1. NbSn₃S₈ [#12], 2D sheet, 2 layers: HSE06+D3(BJ) (remark: doubtful: the cells may differ in a second way, such as a distortion that only some of them made, so their differences needn't come from the stated change) work function φ 5.79 eV
2. FeCo₆Pd [#156], (112̄0) facet, 3.8 Å film: HSE12 (remark: doubtful: the run may have ended in a false, metastable or unconverged electronic or spin state) work function φ 4.25 eV
3. CaRhZn [#12], substitutional gallium on the zinc site (Ga_Zn), 1 in 12: rev-vdW-DF2 (remark: doubtful: it includes the strain energy of another functional's geometry) ΔE_sub -0.43 eV
4. wolframite-type MgWO₄ [#13], substitutional strontium on the magnesium site (Sr_Mg), 1 in 4: LDA theoretical largest spacing between adjacent energy levels near the Fermi level 3.359 eV, theoretical energy of the lowest unoccupied state relative to the highest occupied state 3.359 eV; vs experimental value: undoped MgWO4 (P2/c): band gap = 4.95 eV (77 K, excitation threshold of thermally stimulated luminescence)
5. Tl₂PdClBr₃ [#38], (010) facet, 20.2 Å film: r2SCAN valence band maximum below the vacuum level 5.25 eV
6. La3CrO [Pm-3m]: r2SCAN average DOS within approximately ±0.4 eV of the Fermi level 0.939 states/eV per atom, degree of spin polarisation around EF 5.37 %, GH 23.16 GPa, aggregate Young's modulus Y (VRH) 61.60 GPa, elastic stiffness constant C11 95.23 GPa, elastic stiffness constant C12 42.80 GPa
7. BaCu₂In [#166], neutral missing barium atom (v_Ba), 32-atom cell: HISS average DOS within approximately ±0.4 eV of the Fermi level 0.449 states/eV per atom
8. RhSbSe [P213], Pb substituting for Sb, 1 in 16: BLYP theoretical largest spacing between adjacent energy levels near the Fermi level 0.586 eV, theoretical energy of the lowest unoccupied state relative to the highest occupied state 0.000 eV
9. Zr₄SnSe₁₀, neutral missing selenium atom (v_Se) (site 4 of 5) in a sheet, 30-atom cell, from the pure elements: PET-OMAD-S (machine-learned potential) E_form 1.10 eV
10. AgMnTiS₄ [#74], substitutional platinum on the silver site (Pt_Ag), 1 in 4: SevenNet-l3i5 (machine-learned potential) ΔE_sub -0.11 eV
11. ordered TiMo₀.₅W₀.₅Ag₃Al₃ [#69]: EAM (force field) GH 25.95 GPa, aggregate Young's modulus Y (VRH) 71.39 GPa, maximum phonon frequency at Γ (simulation cell) 272.3 1/cm, TiMoAg₃Al₃–TiWAg₃Al₃ mixing energy (Pmmm endmembers as reference) -0.495 meV atom⁻¹, Poisson's ratio (Hill) 0.376, longitudinal wave velocity of the polycrystalline aggregate 4.267 km/s
12. Ba2Bi [I4/mmm]: r2SCAN average DOS within approximately ±0.4 eV of the Fermi level 0.519 states/eV per atom
13. β-V₂O₅, substitutional selenium on the vanadium site (Se_V) (4-fold site), 1 in 8: LDA theoretical largest spacing between adjacent energy levels near the Fermi level 0.888 eV, theoretical energy of the lowest unoccupied state relative to the highest occupied state 0.000 eV; vs experimental value: undoped V2O5 (orthorhombic layered (Pmmn)): optical gap = 2.38 eV (optical reflectance)
14. Hf₃Zr₂C₂N₃ [#107], neutral missing nitrogen atom (v_N) (site 3 of 3), 50-atom cell: r2SCAN average outward displacement of the defect's nearest neighbors 0.069 angstrom, maximum host-atom displacement 0.104 angstrom
15. BaInGe [P3m1], (11-20) surface, 4.6 Å film: HSE06 (remark: doubtful: it includes the strain energy of another functional's geometry) surface energy 0.63 J/m2
16. Zr2Pd2Ag2InAl [P-4m2], neutral In-on-Pd antisite, 32-atom cell: HSE12s average DOS within approximately ±0.4 eV of the Fermi level 0.264 states/eV per atom
17. ZrTiSn [#139], (100) facet, 7.9 Å film: GAM (remark: doubtful: it includes the strain energy of another functional's geometry) surface energy 1.90 J/m2
18. Ga7AlAs7Sb [R3m], neutral Ga vacancy (site 7 of 7), 48-atom cell: r2SCAN average outward displacement of the defect's nearest neighbors -0.196 angstrom, maximum host-atom displacement 0.275 angstrom
19. FeGeO₃ clinopyroxene [#15]: r2SCAN (remark: doubtful) average DOS within approximately ±0.4 eV of the Fermi level 0.145 states/eV per atom
20. ReCr2O6 [P42/mnm], (101) surface, 8.0 Å film: vdW-DF-C09 (remark: doubtful: it includes the strain energy of another functional's geometry) surface energy 1.83 J/m2
21. ScNb2Al [P4/mmm], Mg substituting for Sc, 1 in 8: BEEF-vdW average DOS within approximately ±0.4 eV of the Fermi level 0.875 states/eV per atom
22. Ta2RuPt [C2/m]: PBEsol theoretical E_gap 0.00 eV
23. RhSnPb [#46]: r2SCAN average DOS within approximately ±0.4 eV of the Fermi level 0.459 states/eV per atom, RhSn₂–RhPb₂ mixing energy (I4/mcm endmembers as reference) 20.27 meV atom⁻¹
24. CaCo4Sn6 [I-42m], (001) surface, 4.6 Å film: mBEEF work function φ 4.73 eV
25. Hf₄GaN₂ [#11]: r²SCAN+D3(BJ) average DOS within approximately ±0.4 eV of the Fermi level 0.329 states/eV per atom
26. Mg₃MoN₄ [#12], (001) facet, 12.1 Å film: PBEsol valence band maximum below the vacuum level 4.18 eV
27. Y5Ag [P4/mmm], (110) surface, 10.0 Å film: r²SCAN+rVV10 average DOS within approximately ±0.2 eV of the Fermi level 1.718 states/eV per atom
28. In₂Ga₄Te₃Se₃ [#8], 2D sheet, 1 layer: rev-vdW-DF2 conduction-band effective mass 0.26 m₀
29. Mn₈CN [#225]: MACE-MPA-0 (machine-learned potential) GH 100.5 GPa, aggregate Young's modulus Y (VRH) 245.0 GPa, maximum phonon frequency at Γ (simulation cell) 666.5 1/cm, Mn₄N–Mn₄C mixing energy (Pm3̄m endmembers as reference) -7.921 meV atom⁻¹, Poisson's ratio (Hill) 0.218, longitudinal wave velocity of the polycrystalline aggregate 6.194 km/s
30. CoNb3S6 [P6322], Sn substituting for Nb (site 1 of 2), 1 in 12: r2SCAN (remark: doubtful: a missing or small moment may come from starting with too little spin, or none) average DOS within approximately ±0.4 eV of the Fermi level 0.463 states/eV per atom
31. fergusonite LaNbO₄: TASK theoretical largest spacing between adjacent energy levels near the Fermi level 4.749 eV, theoretical energy of the lowest unoccupied state relative to the highest occupied state 4.749 eV; vs experimental value: optical gap = 4.35 eV (from a fit that allows for excitons, at an unstated temperature, by diffuse reflectance, on a powder)
32. SiBi₄Te₇ [#164]: LDA formation energy from the elements -0.14 eV per atom